Compound  Space group  Case  Method  Remark  Result  measured
K2Ca(SO4)2·H2O  P21/m, no. 11  -  r2SCAN+rVV10  -  mass per unit volume 2.67 g/cm3; energy above the lowest-energy combination of other phases -4 meV/atom; energy of cohesion 4.57 eV/atom  density 2.57 g/cm³ (syngenite, 293 K)
La2PdAs2  P63/mmc, no. 194  -  DFT (r2SCAN)  -  calculated band-gap energy 0.00 eV  -
BiAl2O5  P21  -  r2SCAN+rVV10  -  mass per unit volume 5.39 g/cm3; energy above the lowest-energy combination of other phases 174 meV/atom; energy of cohesion 5.41 eV/atom  -
Ti2Ni4P3  Pnma  -  r2SCAN+rVV10  -  atomic volume 11.8 Å^3/atom  -
NiRh2O4  I41md  -  r2SCAN+U  -  mass per unit volume 7.08 g/cm3; energy above the lowest-energy combination of other phases 50 meV/atom  -
bixbyite Ti2O3  Ia-3  u: 7.0, double counting: following, bands: pbesol, kelvin: 600  PBEsol+DMFT at 600 K with U = 7 eV, paramagnetic  -  band gap of the paramagnetic state from DMFT 1.0 eV; largest screened local moment along one axis from paramagnetic DMFT 0.96 μB; largest equal-time local moment along one axis in DMFT 1.31 μB  Ti2O3 (corundum, R-3c): band gap 0.1 eV (earlier experiment)
CuTi2MoO6  P-1, no. 2  -  r2SCAN+U  -  calculated band-gap energy 0.00 eV  -
La3RuPb  Cmcm  -  DFT (r2SCAN)  the crystal is unstable  energy released on H2 uptake 1.85 eV per molecule  -
SiCl4  Pbcn, no. 60  -  DFT (r2SCAN)  -  calculated band-gap energy 6.26 eV  -
Nb3WC4  Pmmn, no. 59  -  DFT (PBEsol)  -  atomic volume 10.8 Å^3/atom  -
Rb3NiO2  P41212  -  PBEsol+DMFT at 600 K  -  magnetic-ion contribution to the states at the poorer edge of that gap 53 %  -
InPaO4  C2/c  -  DFT (r2SCAN)  -  net magnetic moment μ 0.00 μB per atom  -
Nb4P3 (110) surface  I-43d, no. 220  -  DFT (r2SCAN)  -  vacuum work function 3.52 eV  -
AlB2-type NbB2 (11-22) surface  -  -  DFT (r2SCAN)  -  surface energy σ 2.02 J/m2  -
Ca2La3Ge5  Cmcm, no. 63  -  DFT (r2SCAN)  -  formation energy from the elements -0.85 eV/atom  -
Ti2GeN  P63/mmc, no. 194  -  PBEsol+DMFT at 600 K with a fixed double counting, paramagnetic  -  band gap of the paramagnetic state from DMFT 0.0 eV; correlation-induced mass enhancement calculated with DMFT 1.17; DMFT electronic specific heat coefficient per formula unit 5.8 mJ/(mol K²); largest equal-time local moment along one axis in DMFT 1.56 μB; largest screened local moment along one axis from paramagnetic DMFT 0.10 μB  -